Calculated properties

[GFN1-xTB (tight binding)] SiGe (space group Cc), -1% biaxial strain in the (010) plane: elastic strain energy = 2.191 meV atom⁻¹, direction-averaged in-plane stress σip (positive for tension) = -1.525 GPa
[GFN1-xTB (tight binding)] W2Mo2S3Se5 (space group Pm), +2.4% biaxial strain in the (001) plane: mean atomic volume = 19.3 Å³/atom
[MACE-MPA-0 (machine-learned potential)] L21 NbRu₂Al: mean atomic volume = 14.9 Å³/atom; vs experiment: volume 14.43 Å³/atom (diffraction)
[PET-OMAD-S (machine-learned potential)] Sn₃Pb₃Si₂ (space group P3m1, trigonal): mean atomic volume = 32.9 Å³/atom
[RPBE] CdCrO₄ (space group I4₁/amd, tetragonal): enthalpy of formation = -1.48 eV/atom
[DFT (PBEsol)] TiWB₃ (space group Cmcm, orthorhombic): density ρ = 9.515 g/cm^3, average nearest-neighbor distance = 1.997 Å, unit cell dimension a = 3.191 Å, lattice constant b = 18.96 Å, c = 3.047 Å, average W-site bond length (12 nearest neighbors) = 2.394 Å
[LAK] CsBr (space group Fm3̄m, cubic), fixed CsCl cell (remark: doubtful): hole eff. mass (directional harmonic avg.) = 1.448 m0
[PET-OMat-S (machine-learned potential)] In₃Ga₂AlAs₆ (space group P3m1, trigonal): bulk elastic modulus = 52 GPa
[DFT (PBEsol)] ordered Mg₀.₇₅Cd₀.₂₅O (space group Pm3̄m, cubic), under biaxial strain of -1% in the (001) plane: density ρ = 4.934 g/cm^3, average nearest-neighbor distance = 2.176 Å, shortest O nearest-neighbour distance = 2.176 Å, d_max from O to its first coordination shell = 2.216 Å, εzz (z normal to the (001) plane) = 0.814 %
[PBE0@PBE] LiSr₃NbO₆ (space group R3̄c, rhombohedral): theoretical E_gap = 5.96 eV
[DFT (PBEsol)] Sn5Si9 (space group Imm2): electronic density of states near the Fermi level (within about 0.4 eV) = 0.134 states/eV per atom
[optB88-vdW] TiMoSSe₃ (space group P3m1, trigonal) (remark: doubtful): electronic density of states near the Fermi level (within about 0.2 eV) = 0.268 states/eV per atom
[MACE-MPA-0 (machine-learned potential)] RbAu₅ (space group P6/mmm, hexagonal), fixed BaAu₅ cell (remark: without LO-TO splitting): highest phonon wavenumber at q = 0 (without LO–TO splitting) = 141 1/cm
[DFT (r2SCAN)] MgSc₂O₄ (space group I4/mmm, tetragonal): mean atomic volume = 10.8 Å³/atom
[MACE-MPA-0 (machine-learned potential)] ZrTa₇C₈ (space group I4/mmm, tetragonal), under biaxial strain of +1.2% in the (001) plane: mean atomic volume = 11.6 Å³/atom
[hybrid DFT (HSE06)] ordered Hf₀.₇₅Ti₀.₂₅O₂ (space group P4̄m2, tetragonal), fixed Hf₃ZrO₈ cell: theoretical direct band gap = 3.816 eV
[PBE0@PBE] Al₆P₅As (space group P4̄m2, tetragonal), at 2 GPa: theoretical E_gap = 2.71 eV
[HSE06@PBE] Y₂S₃, two-dimensional crystal: theoretical direct band gap = 4.021 eV
[DFT-LDA] FeCoPt₂B₄ (space group Pm, monoclinic): average Pt-site bond length (7 nearest neighbors) = 2.422 Å
[DFT (PBEsol)] MoP (space group P-6m2), -1% uniaxial strain along [11-20]: wavenumber of the lowest-lying optical phonon at the Brillouin zone centre (negative if imaginary) = 412.5 1/cm
[PBE+U] Bi₂MnO₂F₅ (space group P1̄, triclinic): magnetic moment per atom = 0.40 Bohr magnetons per atom
[DFT (r2SCAN)] Mo (space group Im-3m): electronic density of states near the Fermi level (within about 0.2 eV) = 0.564 states/eV per atom, average vF = 8.337 10⁵ m/s, GH = 126.9 GPa, E_Hill = 329.5 GPa, stiffness matrix element C11 = 493.4 GPa, stiffness matrix element C12 = 162.2 GPa; vs experiment: shear modulus 125.6 GPa, Young's modulus 324 GPa (bcc, 298 K), C11 460 GPa (bcc), C12 176 GPa (bcc)
[LDA (VWN)] Ni₃S₂ (space group R32, rhombohedral), under biaxial strain of -1.5% in the (0001) plane: theoretical E_gap = 0.00 eV; vs experiment: unstrained Ni3S2 (R32): band gap 0 eV (a metal, no gap)
[PET-MAD-S 1.6 (machine-learned potential)] Zn₃Cd₄SeTe₆ (space group Cm, monoclinic): bulk elastic modulus = 42 GPa
[GFN1-xTB (tight binding)] ordered Ge₀.₇₅Si₀.₂₅ (space group P6̄m2, hexagonal) (remark: without LO-TO splitting): highest phonon wavenumber at q = 0 (without LO–TO splitting) = 327 1/cm
[DFT (PBEsol)] ordered MnZr₀.₅Ti₀.₅O₃ (space group R3, rhombohedral), under biaxial strain of +2.4% in the (0001) plane (remark: not the ground state): magnetic moment per atom = 1.00 Bohr magnetons per atom
[SevenNet-0 (machine-learned potential)] rutile GeO2 (space group P42/mnm): mean atomic volume = 9.7 Å³/atom; vs experiment: volume 9.20 Å³/atom (diffraction)
[PBE+D3(BJ)] Ga2AlN3 (space group Cc): theoretical E_gap = 2.30 eV; vs experiment: Ga2AlN3 (alloy, P63mc): band gap 4.09 eV (film, photoluminescence peak)
[rSCAN] ordered In₀.₅Al₀.₅Sb (space group P3m1, trigonal): mean atomic volume = 32.3 Å³/atom
[DFT (PBE)] Ba₂AgAuAs₂ (space group P6̄m2, hexagonal) (remark: doubtful: it includes the strain energy of another functional's geometry): enthalpy of formation = -0.83 eV/atom
[DFT (r2SCAN)] ZrSiO₄ (space group F4̄3m, cubic): mean atomic volume = 23.4 Å³/atom; vs experiment: ZrSiO4 (I41/amd): volume 10.90 Å³/atom (diffraction)
[DFT (PBEsol)] TiBiFe₂O₆ (space group R3, rhombohedral), uniaxially strained by -1.6% along [0001]: magnetic moment per atom = 0.01 Bohr magnetons per atom